First-principles data

Crystal, Space group, System, Method, Result, experimental value
indium vanadium selenide (InVSe2), "P-6m2, No. 187", shear strain of +1.5% between the [0001] and [1-100] directions, SCAN, average DOS within approximately ±0.2 eV of the Fermi level 0.561 states/eV per atom; avg. Fermi velocity vF 3.578 10⁵ m/s, -
CsCl-type FeAl, -, -, SCAN, average DOS within approximately ±0.2 eV of the Fermi level 1.043 states/eV per atom; avg. Fermi velocity vF 3.250 10⁵ m/s; degree of spin polarisation around EF -79.47 %; highest spin moment of any atom 0.770 μB, ordered moment 0 μB (for Fe)
Co-Cu compound Co7Cu, "Fm-3m, No. 225", -, r2SCAN+rVV10, average DOS within approximately ±0.2 eV of the Fermi level 0.872 states/eV per atom; degree of spin polarisation around EF -68.53 %; highest spin moment of any atom 1.925 μB, -
hafnium tantalum niobium germanide (Hf2TaNbGe2), "Immm, No. 71", -, PBEsol, average DOS within approximately ±0.2 eV of the Fermi level 0.451 states/eV per atom; G_VRH 66.62 GPa; E_Hill 176.0 GPa; Poisson's ratio (Voigt–Reuss–Hill average) 0.321; longitudinal wave velocity of the polycrystalline aggregate 4.581 km s⁻¹; transverse sound velocity vt of the polycrystalline aggregate 2.353 km s⁻¹, -